compound & space group & system & functional & remark & result & expt. \\
\hline
ordered Mg0.5Zn0.5O & R3m & under 2 GPa & DFT (PBE) & - & calculated minimum direct band gap 1.759 eV & Mg0.5Zn0.5O (alloy, P63mc): band gap = 4.5 eV (film) \\
LaLuO3 & P3m1 & - & MACE-MPA-0 (machine-learned potential) & without LO-TO splitting & highest optical phonon frequency at Γ 504 cm^-1 & - \\
InGa2P3 & P3m1 & - & DFT (PBEsol) & - & average electron effective mass 0.09 m_0 & - \\
Mn6RuPtN2 & P4/mmm & - & DFT (PBE) & doubtful & lattice parameter a 3.882 angstrom; lattice constant c 7.754 angstrom; density 9.292 g/cm^3; mean NN distance 2.091 angstrom & - \\
ZrTi6PtSi8 & Pm & under 5 GPa & r2SCAN meta-GGA & - & lattice parameter a 4.980 angstrom; b-axis length 3.659 angstrom; lattice constant c 12.88 angstrom; density 5.645 g/cm^3; mean NN distance 2.469 angstrom; shortest center-to-vertex distance in the Pt coordination polyhedron 2.455 angstrom & - \\
Fe & I4/mmm & - & r2SCAN meta-GGA & - & DOS within ~0.4 eV of E_F 1.060 states/eV per atom; maximum site-projected spin moment 2.388 Bohr magnetons & Fe (γ, Fm-3m): ordered moment = 0.7 μB (for Fe, neutron diffraction) \\
Co3Ni2Si10 & Immm & +2.4% uniaxial strain along [100] & PET-OMat-S (machine-learned potential) & - & strain energy per atom 3.616 meV atom⁻¹; uniaxial stress σ (positive in tension) 3.842 GPa & - \\
SnSb2Te4 & - & freestanding sheet & HSE06@PBE & - & calculated minimum direct band gap 0.956 eV & - \\
ordered Hf0.5Ti0.5O2 & Pnc2 & (001) biaxial strain, ε = -2.4% & MACE-MPA-0 (machine-learned potential) & - & strain energy per atom 13.62 meV atom⁻¹; mean in-plane stress (negative in compression) -7.848 GPa & - \\
ordered GaTe0.5Se0.5 & - & freestanding sheet, uniaxially strained by +4.5% along a shortest lattice vector & DFT (PBEsol) & doubtful & VBM depth below vacuum 5.67 eV & - \\
SnSi2 & C2/m & - & SCAN & - & DOS within ~0.4 eV of E_F 0.128 states/eV per atom & - \\
CsRbPdBr5F & Imm2 & - & DFT-LDA & - & average electron effective mass 0.65 m_0 & - \\
ordered Si0.5Sn0.5 & Pm & - & PET-OMat-S (machine-learned potential) & - & formation energy from the elements 0.18 eV/atom & - \\
Cs2FeS2 & Ibam & - & DFT-LDA & - & density 4.481 g/cm^3; mean NN distance 2.684 angstrom; lattice parameter a 7.126 angstrom; b-axis length 13.53 angstrom; lattice constant c 5.931 angstrom; average of the 4 shortest interatomic distances from the Fe site 2.278 angstrom & - \\
Mg2CrP2O9 & Iba2 & - & PBE+U & - & formation energy from the elements -2.73 eV/atom & - \\
Ge2SiC & Pmm2 & +2% uniaxial strain along [010], other dimensions held & DFT (PBE) & doubtful & strain energy per atom 3.655 meV atom⁻¹ & - \\